At the SevenNet-l3i5 (machine-learned potential) level, cubic lead(II) titanate (optimization started from an orthorhombic Pmmm cell) shows a relative energy E_rel (reference: Pm3̄m structure) of 0.00 meV per atom.
As measured, LaSb (Fm-3m) has a = 6.47 Å (rock-salt). At the GGA-PBEsol level, rock salt lanthanum monoantimonide (space group Fm3̄m) shows a calculated density of 6.455 g cm⁻³, a mean nearest-neighbor separation of 3.225 Å, a lattice parameter a of 6.449 Å and an average Sb-site bond length (6 nearest neighbors) of 3.225 Å.
According to SevenNet-0 (machine-learned potential), zinc aluminum sulfide (space group Fd3̄m) has a G_Hill of 38.59 GPa, a Hill-averaged Young's modulus of 100.4 GPa, a single-crystal elastic constant C11 of 116.1 GPa, a single-crystal elastic constant C12 of 68.05 GPa and a single-crystal elastic constant C44 of 53.02 GPa.
According to GGA-PBE, YInB2N4 (space group Cm) (remark: doubtful) has a relative permittivity ε_r (electronic contribution, averaged over directions) of 6.373 and a directionally averaged long-wavelength refractive index of 2.524.
According to GGA-PBE, GeSiN₂O (space group P2₁) ((100)-plane biaxial strain: +3%) has a lattice parameter a of 5.346 Å, a b of 5.178 Å, a lattice constant c of 5.592 Å, a calculated density of 3.497 g cm⁻³, a mean nearest-neighbor separation of 1.717 Å and a minimum distance from Si to its nearest neighbors of 1.645 Å.
According to r²SCAN, ZrTa₂NbN₄ (space group Cmmm) (P = 4.5 GPa) has a maximum distance from N to its first-shell neighbors of 2.225 Å and a relative change in volume ΔV/V_0 of -1.362 %.
As measured, unstrained Au (Fm-3m) has a volume of 16.88 Å³/atom (293 K, diffraction). According to GGA-PBEsol, 4H-Au (space group P63/mmc) (+0.75% uniaxial strain along [0001]) has a V/N of 17.3 Å^3/atom.
According to HSE06, Ge4SSe2Te (space group Pm) has a calculated minimum direct band gap of 1.145 eV.
At the PET-MAD-S 1.6 (machine-learned potential) level, ordered Ga₀.₆₂₅Al₀.₃₇₅N (space group Cm) (Cm configuration, 58% heteroatomic pairs) shows an E_f of -1.04 eV atom⁻¹.
At the LDA level, BaInAlO4 (space group R3m) shows a calculated bandgap energy of 1.63 eV.
In the lab, PtHg4 (Im-3m) shows a formation enthalpy of -82 kJ/mol, or -0.17 eV/atom (quoted). At the revTPSS level, PtHg₄ (space group Im3̄m) (remark: doubtful: it includes the strain energy of another functional's geometry) shows an E_f of -0.05 eV atom⁻¹.
According to GGA-PBE, SrSc2TiO6 (space group Imm2) has a calculated bandgap energy of 2.81 eV.
According to GGA-PBE, SrVO3 (space group Pm-3m) (on the lattice of SrMoO3) has an average DOS within approximately ±0.2 eV of the Fermi level of 0.409 states/eV per atom, a spin polarization ratio near the Fermi energy of 33.12 % and a highest spin moment of any atom of 0.492 μB.
According to r²SCAN, TaNbMo₃ (space group R3m) (uniaxially strained by +2.4% along [11̄00]) has a V/N of 16.7 Å^3/atom.
At the PET-OMat-S (machine-learned potential) level, TiW (space group R-3m) shows a relative energy E_rel (reference: R3 structure) of 222.2 meV per atom.
Experimentally, unstrained AgAlS2 (I-42d) has a band gap of 3.13 eV (single crystal, room-temperature gap). According to PBE0@PBE, silver thioaluminate (space group P3m1) (uniaxially strained by +2% along [11̄00]) has a calculated minimum direct band gap of 3.731 eV.
At the MACE-MPA-0 (machine-learned potential) level, TmAgGe (space group P-62m) (-1.5% biaxial strain in the (0001) plane) shows a V/N of 20.0 Å^3/atom.
At the PET-MAD-S 1.6 (machine-learned potential) level, Cd₅S₂SeTe₂ (space group R3m) (uniaxially strained by -2.25% along [0001]) shows a V/N of 29.5 Å^3/atom.
At the GGA-PBEsol level, CdSbSnBr (space group Pmmn) (uniaxially strained by +0.75% along [010]) shows a lattice parameter a of 4.069 Å, a b of 4.284 Å, a lattice constant c of 12.57 Å, a calculated density of 6.558 g cm⁻³, a mean nearest-neighbor separation of 3.029 Å and a minimum distance from Cd to its nearest neighbors of 2.947 Å.
Experimentally, GeTe (R3m) has a formation enthalpy of -7.8 kcal/mol, or -0.169 eV/atom (298 K). According to LDA, germanium(II) telluride (space group P6₃/mmc) has an E_f of -0.03 eV atom⁻¹.
At the GGA-PBEsol level, ThGa₂ (space group I4₁/amd) ((001)-plane biaxial strain: +0.8%) shows a strain energy per atom of 1.616 meV per atom and a half-trace of the in-plane stress tensor (compression negative) of 1.475 GPa.
At the MACE-MPA-0+D3(BJ) (machine-learned potential) level, In₇GaTe₄Se₄ (space group Pm) (uniaxially strained by +1% along [100]) shows a strain energy per atom of 0.446 meV per atom and a uniaxial stress σ (positive in tension) of 0.447 GPa.
According to revTPSS, HfW₂CN₂ (space group P3m1) has an average DOS within approximately ±0.2 eV of the Fermi level of 0.426 states/eV per atom.
At the GGA-PBEsol level, La₂RuScO₆ (space group I4/m) shows an average DOS within approximately ±0.2 eV of the Fermi level of 0.429 states/eV per atom, a spin polarization ratio near the Fermi energy of -92.89 % and a highest spin moment of any atom of 0.739 μB.